{"formula": "SrMg2H6", "sg": "No. 162", "case": "(11-20) plane strained biaxially by -2.25%, remaining dimensions unchanged", "xc": "vdW-DF-C09", "energy relative to the unstrained cell [meV/atom]": 3.915, "mean in-plane stress, positive in tension [GPa]": -2.251}
{"formula": "SrAl2S4", "sg": "No. 97", "xc": "PBEsol", "lowest optical phonon at the zone centre (negative if imaginary) [cm⁻¹]": 61.65, "mean electronic relative permittivity": 4.856, "long-wavelength refractive index (mean over directions)": 2.204, "birefringence (extraordinary less ordinary index)": 0.123}
{"formula": "CaSc2Pd3", "sg": "No. 123", "xc": "r2SCAN", "density [g/cm³]": 6.487, "mean distance to the nearest neighbour [Å]": 2.846, "lattice constant a [Å]": 3.332, "lattice constant c [Å]": 10.36, "mean distance from the Pd site to its first shell of neighbours [Å]": 3.067}
{"formula": "MgV2O6", "sg": "No. 12", "xc": "HSE06", "formation energy [eV/atom]": -2.5, "expt.": "formation enthalpy -2200 kJ/mol (298 K, Kubaschewski's thermochemical tables)"}
{"formula": "CsIrTe2", "sg": "No. 164", "xc": "HSE06", "bulk modulus [GPa]": 50}
{"formula": "MoCuAl", "sg": "No. 129", "xc": "AM05", "computed band gap [eV]": 0.0}
{"formula": "CdCoNiPb", "sg": "F-43m", "xc": "HSE06", "bulk modulus [GPa]": 90}
{"formula": "InGa3N4", "sg": "R3m", "case": "+1.5% shear strain between [1-100] and [11-20]", "xc": "HSE06", "remark": "without LO-TO splitting", "highest zone-center phonon [cm-1]": 739}
{"formula": "MoPt4", "sg": "No. 87", "xc": "HSE12", "lowest optical phonon at the zone centre (negative if imaginary) [cm⁻¹]": 114.2}
{"formula": "V2TiSiC4", "sg": "P3m1", "case": "+1.5% uniaxial strain along [0001]", "xc": "MACE-MPA-0 (machine-learned potential)", "remark": "without LO-TO splitting", "highest zone-center phonon [cm-1]": 576}
{"formula": "Ag2ZnIn", "sg": "R3m", "xc": "PBEsol", "resistivity times mean free path, ρλ (mean over directions) [10⁻¹⁶ Ω m²]": 10.12, "resistivity times mean free path, ρλ (in the basal plane) [10⁻¹⁶ Ω m²]": 9.796, "resistivity times mean free path, ρλ (along c) [10⁻¹⁶ Ω m²]": 10.83, "Poisson's ratio (Hill average)": 0.411, "longitudinal speed of sound in a polycrystal [km/s]": 3.187, "transverse speed of sound in a polycrystal [km/s]": 1.237}
{"formula": "delta-Sb2Te", "case": "uniaxial [1-100] strain of -1.6%", "xc": "HSE06+D3(BJ)", "density of states within about 0.2 eV of the Fermi level [states/eV per atom]": 0.078, "energy relative to the unstrained cell [meV/atom]": 1.230, "uniaxial stress, positive in tension [GPa]": -0.818}
{"formula": "Ba2SeH2", "sg": "No. 139", "xc": "r2SCAN+D3(BJ)", "lowest optical phonon at the zone centre (negative if imaginary) [cm⁻¹]": 74.12, "mean electronic relative permittivity": 4.746, "long-wavelength refractive index (mean over directions)": 2.179, "birefringence (extraordinary less ordinary index)": -0.005}
{"formula": "TaMo3", "sg": "No. 225", "xc": "r2SCAN", "volume [Å³/atom]": 16}
{"formula": "KYF4", "sg": "P4/mmm", "xc": "PBEsol", "lowest optical phonon at the zone centre (negative if imaginary) [cm⁻¹]": 128.6, "mean electronic relative permittivity": 2.289, "mean lattice thermal conductivity at 300 K [W/(m K)]": 4.748, "lattice thermal conductivity across the c axis at 300 K [W/(m K)]": 5.759, "lattice thermal conductivity along the c axis at 300 K [W/(m K)]": 2.726, "mean lattice thermal conductivity at 300 K with a single isotope of each element [W/(m K)]": 4.754}
{"formula": "BaSiF6", "sg": "No. 225", "case": "(001) plane strained biaxially by +4.5%, remaining dimensions unchanged", "xc": "PBEsol", "remark": "doubtful: two programs disagree under PBEsol", "energy relative to the unstrained cell [meV/atom]": 25.72}